Al<sub>8</sub>Te<sub>2</sub>Se<sub>3</sub>S<sub>3</sub> (space group Cm) | rev-vdW-DF2 | calculated E<sub>gap</sub>: 1.12 eV
CdZnS<sub>2</sub> (space group P3m1), +3% (10-10) biaxial strain | vdW-DF-C09 | calculated E<sub>gap</sub>: 1.04 eV
Al<sub>3</sub>P<sub>2</sub>As (space group I-4m2) | r2SCAN | elastic Debye temperature θ<sub>D</sub>: 500.4 K
Mg<sub>2</sub>CdCaO<sub>4</sub> (space group Cm) | PBEsol | V/N: 14.3 Å³/atom
Ni4GeSi3 (space group R3) | MACE-MPA-0 (machine-learned potential) | isotropic shear modulus μ (Hill approximation): 55.21 GPa | modulus of elasticity (Hill average): 149.8 GPa | C11: 264.8 GPa | C12: 131.6 GPa | C13: 137.2 GPa | C33: 230.0 GPa
vanadium(V) oxide (space group Pmmn), uniaxial strain ∥ [100]: +2% | r2SCAN | calculated minimum direct energy gap: 2.026 eV [experimental value: unstrained V2O5 (Pmmn): smallest direct gap 2.3 eV (powder, diffuse reflectance)]
scandium(III) selenide (space group R-3m) | MACE-MPA-0+D3(BJ) (machine-learned potential) | B<sub>0</sub>: 34 GPa
CoPt<sub>2</sub>Ni<sub>2</sub>Si<sub>4</sub> (space group P3m1), uniaxial ε_[0001] = +1%, ε<sub>⊥</sub> = 0 | LDA | calculated E<sub>gap</sub>: 0.00 eV
SrMgCl<sub>4</sub> (space group Cmc2<sub>1</sub>) | PW91 (remark: doubtful: it includes the strain energy of another functional's geometry) | ΔE<sub>f</sub>: -2.20 eV atom⁻¹
cubic perovskite PTO | PBE | V/N: 12.5 Å³/atom [experimental value: PbTiO3 (P4mm): volume 12.66 Å³/atom (90 K, diffraction)]
RuNi (space group Pm-3m) | PET-OMat-S (machine-learned potential) | V/N: 12.3 Å³/atom
InY<sub>2</sub>AlN<sub>4</sub> (space group P3m1), +1% biaxial strain in (0001), no Poisson relaxation | CHGNet 0.3.0 (machine-learned potential) | strain-induced change in total energy: 2.135 meV atom⁻¹ | average in-plane normal stress (+ tensile, − compressive): 2.169 GPa
TiMo<sub>3</sub>Al<sub>2</sub>C<sub>2</sub> (space group P3m1) | MACE-MPA-0 (machine-learned potential) | C44: 110.2 GPa | Poisson's ratio (Voigt–Reuss–Hill average): 0.274 | longitudinal wave speed c<sub>L</sub> in a polycrystal: 7.099 km/s | transverse elastic wave velocity in the polycrystal: 3.958 km/s | elastic Debye temperature θ<sub>D</sub>: 553.7 K
Sn<sub>2</sub>S<sub>2</sub>SeTe (space group P3m1) | PBE+D3(BJ) | a-axis length: 3.794 Å | cell parameter along the c axis: 12.14 Å | mass per unit volume: 5.577 g/cc | nearest-neighbor distance averaged over all atoms: 2.690 Å
TaMoSe<sub>4</sub> (space group P-6m2) | PBE | DOS near E<sub>F</sub> (about ±0.2 eV): 0.435 states/eV per atom
MnCo2 (space group P-3m1), +2% uniaxial strain along [1-100], other dimensions held | PBE | DOS near E<sub>F</sub> (about ±0.2 eV): 1.620 states/eV per atom | mean carrier speed at the Fermi energy: 2.739 10⁵ m/s